DFT results

Task: estimate the r2SCAN+D3(BJ)-ATM result for Sc7InN8 (C2/m).
Answer: calculated smallest direct gap 0.831 eV

Q: What does GGA-PBEsol give for MnCrSeTe (P3m1, #156) (fixed CrFeSeTe cell)?
A: The mean distance to the nearest neighbour is 2.555 Å and the mean distance from the Mn site to its 8 nearest neighbours is 2.618 Å.

Task: estimate the WC result for the sodium barium nitride NaBa3N (P63/mmc, #194) (sheared by +4.5% between the [0001] and [1-100] axes).
Answer: density of states within about 0.2 eV of the Fermi level 0.788 states/eV per atom

Q: What does Stillinger-Weber (force field) give for Zn5S3Se2 (R3m) (+2% uniaxial strain along [1-100], other dimensions held)?
A: The energy relative to the unstrained cell is 3.233 meV/atom and the uniaxial stress, positive in tension is 2.438 GPa.

Q: What does GGA-PBEsol give for orthorhombic perovskite strontium zirconium oxide (Pnma, #62)?
A: The density is 5.493 g/cm³, the mean distance to the nearest neighbour is 2.176 Å, the lattice constant a is 5.821 Å, the lattice constant b is 8.172 Å, the lattice constant c is 5.766 Å and the mean distance from the Zr site to its 6 nearest neighbours is 2.095 Å.
Measurements on it find a density of 5.458 g/cm³ (perovskite, from unit-cell volume) and a = 4.1 Å (perovskite, on the paper's own axes).

Task: estimate the GGA-PBEsol result for the gold bismuth indium oxide Au2BiInO4 (P-3m1, #164).
Answer: volume 16 Å³/atom

Q: What does r²SCAN give for PbFCl (P4/nmm, #129) (fixed BaFCl cell)?
A: The lowest optical phonon at the zone centre (negative if imaginary) is -70.42 cm⁻¹.

Q: What does rigid-ion Morse (force field) give for the barium strontium titanium oxide BaSr2Ti3O9 (P4/mmm, #123) (ε_biax = -1.6% in the (001) plane)?
A: The energy relative to the unstrained cell is 4.941 meV/atom and the mean in-plane stress, positive in tension is -4.136 GPa.

Q: What does PBE0 give for gold monoiodide (P42/ncm, #138) (ε_biax = +1.5% in the (001) plane)?
A: The calculated smallest direct gap is 3.186 eV.

Task: estimate the GGA-PBEsol result for K3ScCl6 (Fm-3m).
Answer: volume 31 Å³/atom

Q: What does GGA-PBEsol give for the nickel silicide Ni7Si4 (P-6m2, #187)?
A: The volume is 11 Å³/atom.

Q: What does PBE+D3(BJ) give for the bismuth selenide Bi3Se4 (R-3m, #166) (+1.6% [11-20] uniaxial strain)?
A: The lattice constant c is 37.27 Å, the density is 7.922 g/cm³, the mean distance to the nearest neighbour is 2.886 Å, the shortest distance from Bi to its first shell of neighbours is 2.833 Å, the longest distance from Bi to its first shell of neighbours is 3.158 Å and the mean transverse strain is -0.894 %.
Experimentally, unstrained Bi3Se4 (R-3m) has a = 4.23, c = 40.4 Å (powder XRD).

Q: What does GGA-PBE give for the hafnium nickel antimonide HfNi2Sb (P63/mmc, #194)?
A: The volume is 16 Å³/atom.

Q: What does GGA-PBE give for intermetallic VZn3 (Pm-3m, #221)?
A: The density of states within about 0.2 eV of the Fermi level is 0.506 states/eV per atom and the mean Fermi velocity is 3.569 10⁵ m/s.

Task: estimate the PBE0 result for CuSbOSe (R3m, #160) (at 4 GPa).
Answer: calculated smallest direct gap 2.591 eV

Q: What does GGA-PBEsol give for cubic perovskite TaSrO3?
A: The formation energy is -3.0 eV/atom.

Task: estimate the GGA-PBE result for ZnInAlO4 (Imma).
Answer: volume 12 Å³/atom

Task: estimate the GGA-PBEsol result for ZnCdSSe (P3m1, #156).
Answer: hole mass (harmonic mean over directions) 0.247 m_e

Task: estimate the GGA-PBE result for intermetallic TiCu (P63/mmc, #194).
Answer: density 5.620 g/cm³, mean distance to the nearest neighbour 2.479 Å, lattice constant a 4.015 Å, lattice constant c 4.715 Å and mean distance from the Ti site to its 6 nearest neighbours 2.601 Å
Measurements on TiCu (amorphous) find a density of 6.25 g/cm³.

Task: estimate the GGA-PBE result for the gallium aluminum nitride GaAl2N3 (P3m1, #156).
Answer: volume 11 Å³/atom

Task: estimate the GFN1-xTB (tight binding) result for W3NbS7Se (P3m1, #156).
Answer: density of states within about 0.4 eV of the Fermi level 0.265 states/eV per atom, shear modulus (Hill average) 29.08 GPa, Young's modulus (Hill average) 74.99 GPa, elastic constant C11 178.1 GPa, elastic constant C12 37.51 GPa and elastic constant C13 14.17 GPa

Q: What does r²SCAN give for the zirconium niobium carbide ZrNbC2 (P4/mmm, #123)?
A: The density of states within about 0.2 eV of the Fermi level is 0.298 states/eV per atom and the mean Fermi velocity is 7.087 10⁵ m/s.

Q: What does r²SCAN give for ordered Sc0.5In0.5N (R-3m, #166)?
A: The static dielectric constant is 40.

Task: estimate the GFN1-xTB (tight binding) result for carborundum (P-6m2, #187) (ε_biax = +2.4% in the (0001) plane).
Answer: lowest optical phonon at the zone centre (negative if imaginary) 11.70 cm⁻¹

Q: What does optB88-vdW give for MgZnO2 (P-4m2) (+1.5% biaxial strain in the (001) plane, other dimensions held)?
A: The calculated smallest direct gap is 1.970 eV.
When MgZnO2 (alloy, P63mc) is measured, the band gap is 4.5 eV (film).

Task: estimate the GFN1-xTB (tight binding) result for MoWS2Se2 (P-6m2, #187) (ε_biax = +1.2% in the (0001) plane) (remark: doubtful: it relaxed to a cell whose proportions differ from the given one's by over 8%; without LO-TO splitting).
Answer: highest zone-center phonon 391 cm-1

Task: estimate the SevenNet-0 (machine-learned potential) result for Ba3HfF10 (Pmmm).
Answer: volume 16 Å³/atom

Q: What does MACE-MPA-0+D3(BJ) (machine-learned potential) give for the manganese rhenium sulfide MnReS4 (P-1, #2) (-0.75% [001] uniaxial strain)?
A: The energy relative to the unstrained cell is 0.497 meV/atom and the uniaxial stress, positive in tension is -1.222 GPa.

Q: What does PBE+D3(BJ) give for PtSO (R3m, #160) (fixed NiSO cell)?
A: The lowest optical phonon at the zone centre (negative if imaginary) is 364.1 cm⁻¹.

Q: What does GGA-PBE give for Hg2Cd3S3Se2 (R3m, #160)?
A: The lowest optical phonon at the zone centre (negative if imaginary) is 18.99 cm⁻¹.

Q: What does GGA-PBE give for the barium bismuth oxide Ba2Bi2O5 (P21/c, #14)?
A: The electron effective mass is 0.67 m_e.

Task: estimate the r²SCAN result for NiLiP2O7 (C2, #5) (ε_biax = -1.6% in the (100) plane).
Answer: magnetic moment 0.1 μB/atom